DFT-r2SCAN run on hexagonal Hf4 In1 N3 (space group P63/mmc, hexagonal) finished: volume = 14 Å³ per atom
r²SCAN+rVV10 run on RbK2GeSe3 (space group C2/m) finished: volume = 32 Å³ per atom
DFT-r2SCAN run on hexagonal Ga3 Ir2 V3 (space group P-62m, hexagonal) finished: volume = 15 Å³ per atom
DFT-r2SCAN run on rhombohedral Ag1 Li4 S8 U3 (space group R-3m, rhombohedral) finished: volume = 21 Å³ per atom
DFT-r2SCAN run on orthorhombic Cu1 Mg1 Ni1 (space group Imma, orthorhombic) finished: volume = 13 Å³ per atom
r²SCAN+rVV10 run on Tl3Ce2PrS6 (space group C2/m) finished: volume = 28 Å³ per atom
DFT-r2SCAN run on Ti2NiPt2CuAl2 (space group P-4m2) finished: volume = 14 Å³ per atom
DFT-r2SCAN run on tetragonal Co1 Pd4 Sc5 (space group P4/mmm, tetragonal) finished: volume = 17 Å³ per atom
r²SCAN+rVV10 run on triclinic C7H12ClNO6 (space group P-1, triclinic) finished: volume = 9 Å³ per atom
DFT-r2SCAN run on trigonal Ni2 P2 Sr1 Y1 (space group P-3m1, trigonal) finished: volume = 18 Å³ per atom
DFT-r2SCAN run on tetragonal B2 Co5 Hf1 Sc2 (space group P4/mbm, tetragonal) finished: volume = 12 Å³ per atom
DFT-r2SCAN run on Mg3RhPt2In3 (space group P-62m) finished: volume = 19 Å³ per atom
DFT-r2SCAN run on trigonal Al1 Fe8 Nb1 Ta2 (space group P3m1, trigonal) finished: volume = 13 Å³ per atom
DFT-r2SCAN run on monoclinic Ca1 Pt1 Sn4 (space group P21/m, monoclinic) finished: volume = 25 Å³ per atom
DFT-r2SCAN run on rhombohedral Mn1 S1 Se1 Zn1 (space group R3m, rhombohedral) finished: volume = 22 Å³ per atom
r²SCAN+rVV10 run on orthorhombic Ga1 Sc1 Se5 Sr2 (space group Cmc21, orthorhombic) finished: volume = 26 Å³ per atom
DFT-r2SCAN run on Er6Cu16Al7 (space group Fm-3m) finished: volume = 16 Å³ per atom
r²SCAN+U run on rhodochrosite (MnCO3) (space group R-3c, rhombohedral) finished: volume = 10 Å³ per atom [observed: volume 10.29 Å³/atom (295 K, diffraction)]
r²SCAN+rVV10 run on Tl3Sc3USe8 (space group R-3m) finished: volume = 28 Å³ per atom
DFT-r2SCAN run on Li2TmScSe4 (space group P2/m) finished: volume = 22 Å³ per atom
r²SCAN+U+rVV10 run on rhombohedral Br8 Mn3 Pb1 (space group R-3m, rhombohedral) finished: volume = 29 Å³ per atom
r²SCAN+U run on trigonal F6 Mo1 Zn1 (space group P-31c, trigonal) finished: volume = 13 Å³ per atom
DFT-r2SCAN run on orthorhombic Ga2 Ir1 Y1 (space group Cmcm, orthorhombic) finished: volume = 18 Å³ per atom
r²SCAN+U+rVV10 run on monoclinic Cl5 Fe1 K1 Sr1 (space group C2/c, monoclinic) finished: volume = 31 Å³ per atom
DFT-r2SCAN run on MgZr2Sn (space group I4/mmm) finished: volume = 22 Å³ per atom
r²SCAN+rVV10 run on trigonal Br6 Cs1 Pr1 Sr1 (space group P-31c, trigonal) finished: volume = 43 Å³ per atom
DFT-r2SCAN run on rhombohedral Cr1 Li3 S8 U3 (space group R-3m, rhombohedral) finished: volume = 21 Å³ per atom
r²SCAN+U run on monoclinic Ba2 O6 Rb3 U1 (space group C2/m, monoclinic) finished: volume = 20 Å³ per atom
r²SCAN+rVV10 run on tetragonal At1 Br7 Cs2 (space group I4/mmm, tetragonal) finished: volume = 42 Å³ per atom
DFT-r2SCAN run on cubic Co1 Rh2 Zn1 (space group Fm-3m, cubic) finished: volume = 13 Å³ per atom
DFT-r2SCAN run on hexagonal Fe2 Ga3 Ti3 (space group P-62m, hexagonal) finished: volume = 15 Å³ per atom
DFT-r2SCAN run on rhombohedral Ge3 Ni2 S3 (space group R-3, rhombohedral) finished: volume = 17 Å³ per atom